PBEsol+D3 gives Cd4TeSe3 [P-43m] an incompressibility of 58 GPa.
GGA-PBE predicts that LuNiGe [Pnma] has a volume of 17 Å³ per atom.
r²SCAN gives cubic Li3Bi (-2.25% [111] uniaxial strain) (remark: without LO-TO splitting) a maximum zone-center phonon frequency (no LO-TO splitting) of 342 cm-1.
GGA-PBE predicts that ScInAl2N4 [P3m1] (-1.5% biaxial strain in the (11-20) plane) has a volume of 13 Å³ per atom.
GGA-PBEsol gives HfVN2 [P-6m2] ((0001) plane strained biaxially by +2.4%, remaining dimensions unchanged) a ⟨d_NN⟩ of 2.157 Å, a minimum distance from Hf to its nearest neighbors of 2.234 Å and a first-shell Hf bond distance (max.) of 2.234 Å.
LDA predicts that ordered Mg0.5Zn0.5Se [R3m] ((0001) plane strained biaxially by +1.5%, remaining dimensions unchanged) has a ⟨d_NN⟩ of 2.469 Å, a minimum distance from Mg to its nearest neighbors of 2.531 Å and a first-shell Mg bond distance (max.) of 2.573 Å.
GGA-PBE predicts that Ga5AlN6 [Cm] has a minimum distance from Al to its nearest neighbors of 1.905 Å and a first-shell Al bond distance (max.) of 1.922 Å.
GGA-PBE predicts that tetragonal Pt2Si (+0.5% [001] uniaxial strain) has a unit-cell edge length a of 3.962 Å, a c-axis lattice parameter of 6.048 Å, a ρ_calc of 14.63 g/cm^3, a ⟨d_NN⟩ of 2.492 Å, a minimum distance from Si to its nearest neighbors of 2.492 Å and a first-shell Si bond distance (max.) of 2.492 Å. When unstrained Pt2Si (tetragonal, I4/mmm) is measured, a = 3.933, c = 5.91 Å. When unstrained Pt2Si (α, ZrH2 type, I4/mmm) is measured, the density is 15.196 g/cm³ (at 34 at.% Si, X-ray density).
r²SCAN gives β-Fe2PO5 [I41/amd] (+1.6% uniaxial strain along [001], other dimensions held) a density of states N(E) averaged over approximately E_F ± 0.4 eV of 0.134 states/eV per atom, a maximum site-projected spin moment of 3.903 μB, a strain energy of 1.679 meV atom⁻¹ and a uniaxial normal stress (compression negative) of 3.517 GPa. In the lab, unstrained Fe2PO5 (Pnma) shows an ordered moment of 4.22 μB (for Fe, the larger of two iron sites, at 12.1 K).
GFN1-xTB (tight binding) gives wurtzite GaP [P63mc] (+3% biaxial strain in the (0001) plane, other dimensions held) a strain energy of 19.93 meV atom⁻¹ and a direction-averaged in-plane stress σ_ip (positive for tension) of 4.410 GPa.
r²SCAN predicts that TlVF4 [C2/c] has a maximum site-projected spin moment of 1.870 μB.
optB88-vdW predicts that Hf4ZrSe10 [P-3m1] (+2.4% biaxial strain in the (0001) plane) has a hole conductivity effective mass (directional harmonic mean) of 0.421 m_e.